We ran HSE06 on AlNb4Mo5 (P4/mmm) (remark: doubtful: it includes the strain energy of another functional's geometry) and found that its heat of formation is -0.1 eV atom⁻¹.
We ran SevenNet-l3i5 (machine-learned potential) on Ag6PNbS8 (P-4m2) and found that its heat of formation is -0.3 eV atom⁻¹.
When PdCs2F3I (Amm2) is calculated with MS2 (remark: doubtful: it includes the strain energy of another functional's geometry), the heat of formation is -1.9 eV atom⁻¹.
We ran HSE06 on VCo2Si (Fm-3m) and found that its heat of formation is -0.5 eV atom⁻¹.
We ran PBEsol on VCo4Ge (Pmc21) and found that its heat of formation is -0.2 eV atom⁻¹.
When Al2Cu3Pt3 (Pmmm) is calculated with r²SCAN+rVV10 (remark: doubtful: it includes the strain energy of another functional's geometry), the heat of formation is -0.6 eV atom⁻¹.
We ran LDA on Cr2TaBC (Pmc21) (remark: doubtful: it includes the strain energy of another functional's geometry) and found that its heat of formation is -0.1 eV atom⁻¹.
We ran PBEsol on SnGa3Zn4Sr2 (P-4m2) and found that its heat of formation is -0.4 eV atom⁻¹.
We ran PET-OMAD-S (machine-learned potential) on SnAg2PbS4 (I222) (remark: doubtful: it relaxed to a cell whose proportions differ from the given one's by over 8%) and found that its heat of formation is -0.3 eV atom⁻¹.
We ran LDA on Al3Co3Nb2TaLi3 (P1) (remark: doubtful: it includes the strain energy of another functional's geometry) and found that its heat of formation is -0.2 eV atom⁻¹.
We ran r2SCAN on VIr2NbO8 (Cmm2) and found that its heat of formation is -1.9 eV atom⁻¹.
When Sn2CdTe3 (I4/mmm) is calculated with PBEsol, the heat of formation is -0.3 eV atom⁻¹.
When NiV (P4/nmm) is calculated with r2SCAN, the heat of formation is -0.2 eV atom⁻¹.
When Ru3Ti5 (P4/mmm) is calculated with r2SCAN, the heat of formation is -0.6 eV atom⁻¹.
We ran LDA on BaPbI (R-3m) (remark: doubtful: it includes the strain energy of another functional's geometry) and found that its heat of formation is -1.3 eV atom⁻¹.
We ran r2SCAN on BaSb (P63/mmc) and found that its heat of formation is -1.2 eV atom⁻¹.
We ran PET-OMat-S (machine-learned potential) on HgBa2As2 (Cmc21) and found that its heat of formation is -0.9 eV atom⁻¹.
When W6PtNi (P4/mmm) is calculated with PBEsol, the heat of formation is 0.1 eV atom⁻¹.
When CaGaIn (P63/mmc) is calculated with r2SCAN (remark: doubtful: it relaxed to a cell whose proportions differ from the given one's by over 8%), the heat of formation is -0.5 eV atom⁻¹.
When Sn2Ge3S2Se3 (R3m) is calculated with r2SCAN, the heat of formation is -0.2 eV atom⁻¹.
We ran SevenNet-0 (machine-learned potential) on In2NiIr2Ti3Mg (Amm2) and found that its heat of formation is -0.5 eV atom⁻¹.
When Ni3Co3FeMn (Cccm) is calculated with vdW-DF2, the heat of formation is 0.0 eV atom⁻¹.
When Cu5Ta (P-62m) is calculated with SevenNet-l3i5 (machine-learned potential) (remark: doubtful: it relaxed to a cell whose proportions differ from the given one's by over 8%), the heat of formation is 0.1 eV atom⁻¹.
When Sc2SbSe (R-3m) is calculated with r2SCAN, the heat of formation is -1.5 eV atom⁻¹.
We ran OFR2 on Co4Fe3Pd (P-6m2) and found that its heat of formation is 0.1 eV atom⁻¹.
Experiment gives AlV2C (P63/mmc) a formation enthalpy of -188 kJ/mol, or -0.488 eV per atom (give or take 0.037, at 298 K, from a reaction's equilibrium temperature). When 211 MAX phase AlV2C is calculated with PBEsol, the heat of formation is -0.6 eV atom⁻¹.
We ran PBEsol+D3(BJ) on CH8N4O4S (P-1) (remark: doubtful: it includes the strain energy of another functional's geometry) and found that its heat of formation is -0.8 eV atom⁻¹.
When Mg5Hg3S7Se (P3m1) is calculated with BEEF-vdW (remark: doubtful: it includes the strain energy of another functional's geometry), the heat of formation is -0.9 eV atom⁻¹.
When Sn2Cu2CeLa (P-6m2) is calculated with MACE-MPA-0 (machine-learned potential), the heat of formation is -0.5 eV atom⁻¹.
When TiNi5 (C2/m) is calculated with HSE06, the heat of formation is -0.2 eV atom⁻¹.
When NiRhPt (P3m1) is calculated with PBEsol, the heat of formation is 0.1 eV atom⁻¹.
We ran rMS-RPBEl on ScTi3Bi2P2 (P-3m1) (P3m1 order with 2% unlike pairs) (remark: doubtful: it includes the strain energy of another functional's geometry) and found that its heat of formation is -0.9 eV atom⁻¹.